Simulation summary

At the r2SCAN+rVV10 level, SrHgCdF₆ in Imm2 shows a cell volume per atom of 14.2 Å³ per atom.

At the r2SCAN level, Lu2Y2AgAu3 in I-4m2 shows a cell volume per atom of 22.4 Å³ per atom.

In the lab, PtBi2 (Pa-3) shows a volume of 25.08 Å³/atom (diffraction). At the r2SCAN level, platinum dibismuthide in P6₃/mmc shows a cell volume per atom of 30.5 Å³ per atom.

At the r2SCAN level, Cu₂ZnTiS₄ in I4̄ shows a cell volume per atom of 18.8 Å³ per atom.

According to r2SCAN, Li₂Al in F4̄3m has a cell volume per atom of 18.1 Å³ per atom.

At the HSE06 level, Li₃AsSe₄ in I4̄2m shows a cell volume per atom of 23.9 Å³ per atom.

According to PBE, K₂Cu₂TiS₄ in P4₂/nnm has a cell volume per atom of 22.5 Å³ per atom.

According to r2SCAN, Be₂GaPTe₂ in P3m1 has a cell volume per atom of 21.8 Å³ per atom.

At the PBE level, Ti₆InTe in Pm3̄ shows a cell volume per atom of 17.9 Å³ per atom.

According to r2SCAN, Li₆Mg₄O₇ in R3̄m has a cell volume per atom of 8.5 Å³ per atom.

In the lab, Fe2O3 (R-3c) shows a volume of 10.06 Å³/atom (diffraction). According to PBE, Fe2O3 in Imm2 has a cell volume per atom of 16.0 Å³ per atom.

In experiments on KInSe2 (C2/c), the volume is 31.17 Å³/atom (diffraction). At the r2SCANh level, KInSe₂ in I4̄2d shows a cell volume per atom of 32.6 Å³ per atom.

According to r2SCAN+rVV10, sodium trifluoroberyllate in P2₁/c has a cell volume per atom of 10.4 Å³ per atom.

As measured, NbN (P63/mmc) has a volume of 10.55 Å³/atom (diffraction). According to r2SCAN, δ′-niobium nitride has a cell volume per atom of 10.7 Å³ per atom.

At the r2SCAN level, Mg₂CdAs₂ in P3m1 shows a cell volume per atom of 21.7 Å³ per atom.

Experiment gives Bi2Te3 (R-3m) a volume of 33.95 Å³/atom (diffraction). At the r2SCAN+rVV10 level, Bi2Te3 in P-3m1 shows a cell volume per atom of 35.8 Å³ per atom.

According to r2SCAN, Nb₉Se in C2/m has a cell volume per atom of 18.0 Å³ per atom.

According to PBE, CuPtO₂ in Pmna has a cell volume per atom of 12.2 Å³ per atom.

According to r2SCAN, Ni6B5 in C2 has a cell volume per atom of 8.3 Å³ per atom.

According to r2SCAN+rVV10, KNiAs in P4/nmm has a cell volume per atom of 27.0 Å³ per atom.

According to r2SCAN, Ca₁₁La₇Os₂ in Amm2 has a cell volume per atom of 39.9 Å³ per atom.

Experimentally, As (R-3m) has a volume of 21.33 Å³/atom (78 K, diffraction). At the r2SCAN level, arsenic in P2/m shows a cell volume per atom of 25.8 Å³ per atom.

At the r2SCAN level, barium tetraborate in R32 shows a cell volume per atom of 11.6 Å³ per atom.

According to r2SCAN, YbMnB₄ in Cmmm has a cell volume per atom of 9.4 Å³ per atom.

At the r2SCAN level, SrPtIn₂ in Cmcm shows a cell volume per atom of 24.6 Å³ per atom.

At the r2SCAN+rVV10 level, NaH₂AsO₄ in P2₁/c shows a cell volume per atom of 8.6 Å³ per atom.

At the r2SCAN level, CeCo₂AsN in Cmcm shows a cell volume per atom of 13.7 Å³ per atom.

When TaOI2 (C2/m) is measured, the volume is 26.61 Å³/atom (293 K, diffraction). At the PBE level, TaOI2 in C2/m shows a cell volume per atom of 31.5 Å³ per atom.

At the r2SCAN level, SrLaNi₂O₆ in R32 shows a cell volume per atom of 11.0 Å³ per atom.

According to PBE, ScMgPd in P6̄2m has a cell volume per atom of 19.5 Å³ per atom.

At the r2SCAN level, MgZr₃Sb₅ in P6₃/mcm shows a cell volume per atom of 23.3 Å³ per atom.

According to r2SCAN+rVV10, BrF in Cmc21 has a cell volume per atom of 22.4 Å³ per atom.